Computed values

W3MoO8 (Cm), neutral W vacancy (site 3 of 3), 36-atom cell, from the pure elements by MS-PBEl (remark: doubtful: it includes the strain energy of another functional's geometry) → defect formation enthalpy ΔHf -0.20 eV
Ga3ZnPt4La2 (No. 115), neutral missing Pt atom (site 3 of 3), 30-atom cell, μi = μi(pure element) by r²SCAN+SOC (remark: doubtful: it includes the strain energy of another functional's geometry) → defect formation enthalpy ΔHf 2.36 eV
IrSc6Te2 (No. 157), substitutional Co impurity at the Ir site, 1/6 substitution by HISS → D(E) averaged from about 0.4 eV below to about 0.4 eV above EF 0.696 states/eV per atom
CsCl-type ruthenium aluminide, substitutional W impurity at the Al site, 1/16 substitution by DFT (PBEsol) → substitution energy 0.27 eV
Au5MgAs (No. 123), neutral missing Au atom (10-fold site), supercell of 28 atoms by r2SCAN meta-GGA → D(E) averaged from about 0.4 eV below to about 0.4 eV above EF 0.358 states/eV per atom
FeC6N6H8O2 (C2/m), F substituting for O, 1 in 4 by HISS → calculated electronic gap between occupied and empty levels 1.171 eV, total spin magnetic moment of the cell 7 μB, maximum spin magnetic moment on a single atom 3.641 μB
Nb3HfC2N2(010) surface (No. 8), 4.6 Å thick layer by r2SCAN meta-GGA → work function φ 3.87 eV
ordered Ge0.8Si0.2(100) surface (No. 12), H-terminated 5.7 Å slab by vdW-DF → EA 3.22 eV
Ba3CaAu (Pm-3m), neutral Ba interstitial, 35-atom cell by DFT (PBEsol) → largest atomic shift in the host crystal 2.879 angstrom
Al4CN2O (I-42m), neutral C vacancy, 40-atom cell by r2SCAN meta-GGA → calculated largest energy gap near the Fermi level 1.828 eV, calculated electronic gap between occupied and empty levels 0.536 eV
Mg2CdZn2Te5 (I-4m2), (100) surface, 6.7 Å film by r2SCAN meta-GGA → E_surf 0.35 J/m²
Zn4SrGe3 (No. 123), neutral missing Sr atom, 32-atom cell, μi = μi(pure element) by PET-MAD-S 1.6 (machine-learned potential) → defect formation enthalpy ΔHf 2.57 eV
Co2CuAs2O8 (No. 2), substitutional Ge impurity at the As site, 1/8 substitution by DFT (PBEsol) → total spin magnetic moment of the cell 29 μB, maximum spin magnetic moment on a single atom 2.632 μB
HfSc4Y (No. 38) by SevenNet-l3i5 (machine-learned potential) → bulk elastic modulus 57 GPa
CoMo2W2 (No. 8) by DFT (PBEsol) → lowest optical phonon frequency at Γ (imaginary shown as negative) 134.6 cm-1
PdNbZr2(110) surface (No. 123), 9.5 Å thick layer by r2SCAN meta-GGA → D(E) averaged from about 0.2 eV below to about 0.2 eV above EF 1.122 states/eV per atom
NiLaGe2(001) surface (No. 62), 15.7 Å thick layer by PET-OMat-S (machine-learned potential) → E_surf 0.99 J/m²
α-zinc orthovanadate, substitutional As impurity at the O site (4-fold site), 1/16 substitution by DFT-LDA (remark: doubtful: the moment doesn't fit the electron count, so bands are partly filled on this k-mesh) → calculated largest energy gap near the Fermi level 1.014 eV, calculated electronic gap between occupied and empty levels 0.000 eV; vs measured: undoped Zn3V2O8 (Cmce): band gap 2.96 eV (powder, UV-vis absorption edge with integrating sphere)
MnPd2Ga (I4/mmm), (100) surface, 4.0 Å film by HSE06 hybrid DFT → work function φ 4.25 eV
Ti2ZrBa3O9 (No. 164), neutral Zr-on-Ba antisite defect (site 2 of 2), supercell of 30 atoms by DSH (remark: doubtful: the cell's symmetry or starting geometry may have kept it from a lower structure) → calculated largest energy gap near the Fermi level 2.764 eV, total spin magnetic moment of the cell 2 μB, maximum spin magnetic moment on a single atom 0.983 μB
Sr2Zn3Ga4Si (P-4m2), neutral Zn vacancy (5-fold site), 30-atom cell, from the pure elements by DFT-LDA (remark: doubtful: it includes the strain energy of another functional's geometry) → defect formation enthalpy ΔHf 1.00 eV
barium molybdate (No. 11) by HSE06 hybrid DFT → minimum interatomic distance 1.738 angstrom
W6Mo (I4/mmm), (001) surface, 11.0 Å film by r2SCAN meta-GGA → E_surf 4.36 J/m²
CrCo3Te4Br4 (P1) by rVV10 → density 5.983 g/cm^3, average nearest-neighbour interatomic distance 2.555 angstrom, lattice parameter along the a axis 6.956 angstrom, length of lattice vector b 7.244 angstrom, lattice parameter c 7.374 angstrom, mean separation ⟨d⟩ between cobalt and its 6 closest neighbors 2.567 angstrom